Computed values

1. Ga2AlP2As in I-4m2, on the lattice of In2AlP2As: PBEsol c33 78.81 GPa, c44 46.31 GPa
2. Mg3Sb2 in P-3m1: PBEsol c33 82.31 GPa, c44 17.78 GPa, Poisson's ratio from the Hill-averaged bulk and shear moduli 0.311, polycrystalline longitudinal sound velocity 4.196 km/s, vt (polycrystal) 2.196 km/s, θD^el 248.1 K [measured: longitudinal speed of sound = 3.79 km/s, transverse speed of sound = 1.98 km/s, Debye temperature = 241 K (single crystal, calorimetric, T^3 term of low-temperature heat capacity)]
3. hexagonal WC: PBEsol c33 984.9 GPa, c44 321.2 GPa, Poisson's ratio from the Hill-averaged bulk and shear moduli 0.208, polycrystalline longitudinal sound velocity 7.134 km/s, vt (polycrystal) 4.331 km/s, θD^el 655.1 K [measured: C33 = 972 GPa (single crystal), C44 = 328 GPa (single crystal), Poisson's ratio = 0.22 (298 K), longitudinal speed of sound = 6.89 km/s (ultrasonic), transverse speed of sound = 4.3 km/s (ceramic, hot-pressed, 2.8 wt% W2C, about 1% porosity), Debye temperature = 493 K (hexagonal, calorimetric, computed per mole of metal atoms, not per mole of all atoms, low-temperature specific heat)]
4. rutile TiO2 in P42/mnm: r2SCAN c33 514.7 GPa, c44 127.3 GPa, Poisson's ratio from the Hill-averaged bulk and shear moduli 0.283 [measured: C33 = 484 GPa (single crystal, 300 K), C44 = 125 GPa (rutile, single crystal, 293 K), Poisson's ratio = 0.28 (rutile)]
5. trigonal ordered Na1.5Li1.5Bi in P3m1: PBE c33 47.75 GPa, c44 7.75 GPa
6. hexagonal diamond Si in P63/mmc: PBE c33 205.6 GPa, c44 48.70 GPa, Poisson's ratio from the Hill-averaged bulk and shear moduli 0.217, empirical Vickers hardness estimate 9.311 GPa, polycrystalline longitudinal sound velocity 8.646 km/s, vt (polycrystal) 5.197 km/s [measured: Si (Fd-3m): Poisson's ratio = 0.28 (298 K), Vickers hardness = 12 GPa, longitudinal speed of sound = 8.43 km/s (approximate, anisotropic), transverse speed of sound = 5.5 km/s]
7. rhombohedral Ge1 S1 in R3m: PBE c33 33.84 GPa, c44 34.98 GPa, Poisson's ratio from the Hill-averaged bulk and shear moduli 0.216, polycrystalline longitudinal sound velocity 4.187 km/s, vt (polycrystal) 2.520 km/s, θD^el 300.8 K
8. t-HfO2: r2SCAN c33 333.1 GPa, c44 22.75 GPa, Poisson's ratio from the Hill-averaged bulk and shear moduli 0.346 [measured: HfO2 (phase not stated): Poisson's ratio = 0.25 (bulk value)]
9. h-WO3 in P6/mmm: PBE c33 568.9 GPa, c44 61.34 GPa
10. hexagonal B1 P1 in P-6m2: GFN1-xTB (tight binding) c33 22.85 GPa, c44 1.22 GPa, Poisson's ratio from the Hill-averaged bulk and shear moduli 0.288 [measured: B1 P1 (F-43m): Poisson's ratio = 0.19]
11. trigonal ordered ZrS0.5Se1.5 in P3m1: PBE+D3(BJ) c33 48.51 GPa, c44 14.40 GPa
12. trigonal As2 Ga3 P1 in P3m1: PBEsol c33 153.2 GPa, c44 41.10 GPa, Poisson's ratio from the Hill-averaged bulk and shear moduli 0.240, empirical Vickers hardness estimate 6.994 GPa, polycrystalline longitudinal sound velocity 5.229 km/s, vt (polycrystal) 3.057 km/s